First-principles data

compound & space group & case & theory & remark & result & experimental value \\
\hline
InCl & Cmcm & (001) surface, 15.8 Å film & HSE06@PBE & - & EA 3.16 eV & - \\
BeFeCoSi & F-43m, cubic & (110) surface, film thickness 9.4 Å & DFT-PBEsol & doubtful & electronic density of states near the Fermi level (within about 0.2 eV) 0.776 states/eV per atom & - \\
CeZrO$_{2}$S$_{2}$ & R3m, rhombohedral & - & PBE+D3(BJ) & doubtful & directional harmonic mean hole mass ⟨1/m$_{h}$*⟩⁻¹ 1.636 m0 & - \\
Li2TaNbO6 & R3 & - & DFT-r2SCAN & - & mean atomic volume 10.5 Å3/atom & - \\
PdZnAl$_{4}$ & R-3m, rhombohedral & - & DFT-r2SCAN & - & electronic density of states near the Fermi level (within about 0.4 eV) 0.279 states/eV per atom & - \\
η-Hf$_{3}$N$_{2}$ & - & (11-20) surface, film thickness 8.0 Å & DFT-PBEsol & - & vacuum work function 3.24 eV & - \\
TaNbO$_{5}$ & P2$_{1}$/m, monoclinic & (010) surface, film thickness 7.7 Å & DFT-PBE & - & VBM depth below vacuum 6.50 eV & - \\
Ta3NbS8 & P-3m1 & - & rVV10 & - & ΔH$_{f}$ -1.14 eV per atom & - \\
Pb$_{2}$SSe & P4/nmm, tetragonal & - & PET-OMAD-S (machine-learned potential) & - & ΔH$_{f}$ -0.53 eV per atom & - \\
CrTaO$_{4}$ & I4$_{1}$md, tetragonal & - & HSE03 & - & computed electronic band gap 3.42 eV & CrTaO4 (alloy, P42/mnm): band gap = 2.82 eV (UV-vis diffuse reflectance) \\
Nb$_{2}$CAl & R-3m, rhombohedral & P incorporated on the C sublattice, 1-in-7 replacement & DFT-PBE & - & substitution energy E$_{sub}$ 1.45 eV & - \\
body-centered cubic Mo & - & - & optB88-vdW & - & electronic density of states near the Fermi level (within about 0.4 eV) 0.667 states/eV per atom; G$_{Hill}$ 114.5 GPa; E$_{VRH}$ 299.9 GPa; C11 459.1 GPa; C12 164.2 GPa; C44 96.62 GPa & shear modulus = 122.9 GPa (300 K, Hill average from single-crystal stiffnesses), Young's modulus = 325 GPa (bcc, 298 K), C11 = 463.7 GPa (single crystal, 273 K), C12 = 176 GPa (bcc), C44 = 110 GPa (bcc, single crystal, 298 K) \\